* Ba₈LaRh₇F₄₀ [P1̄, #2]: HSE06 calculated band gap 2.9 eV
* HfO2 [P42/nmc]: G0W0 with spin-orbit coupling calculated band gap 6.8 eV [experiment: HfO2 (monoclinic, P21/c): band gap 5.8 eV]
* Hf₄BN₂ [R3̄m, #166]: r²SCAN calculated band gap 0.0 eV
* KNaMg₃O₄ [Cm, #8]: r²SCAN calculated band gap 3.1 eV
* Sr₃SbBO₃ [P6₃/mmc, #194]: HSE06 calculated band gap 3.0 eV
* wurtzite cadmium telluride [P6₃mc, #186]: HSE06 calculated band gap 1.6 eV [experiment: CdTe (P63mc): band gap 1.47 eV (film, UV-Vis absorption)]
* rhombohedral antimony(III) selenide: HSE06 calculated band gap 0.4 eV [experiment: Sb2Se3 (phase not stated): band gap 1.2 eV (direct, approximate value)]
* LiMgRhGa [F4̄3m, #216]: r²SCAN calculated band gap 0.0 eV
* Ag2PbSeS2 [Cmc21]: r2SCAN+rVV10 calculated band gap 0.0 eV
* Ga₃AlN₄ [Pm, #6]: an optimally tuned hybrid with spin-orbit coupling calculated band gap 4.2 eV [experiment: Al0.25Ga0.75N (alloy, amorphous): optical gap 4.1 eV (film, from transmission cutoff near 300 nm, UV-visible transmission)]
* Hg3ZnTe4 [I-42m]: r2SCANh calculated band gap 0.5 eV
* Nb₃ZnN [Cmcm, #63]: HSE06 calculated band gap 0.0 eV
* Mg₂SnGeN₄ [Pc, #7]: r2SCAN+rVV10 calculated band gap 2.3 eV
* magnesium germanium phosphide [I4̄2d, #122]: evGW0 calculated band gap 2.4 eV [experiment: MgGeP2 (sphalerite, F-43m): band gap 2.0 eV]
* CuIn₅Te₈ [C2, #5]: HSE06 calculated band gap 1.0 eV [experiment: CuIn5Te8 (alloy, I-42m): band gap 0.94 eV (UV-vis absorption)]
* AsSeS₅ [P1, #1]: HSE06 calculated band gap 2.9 eV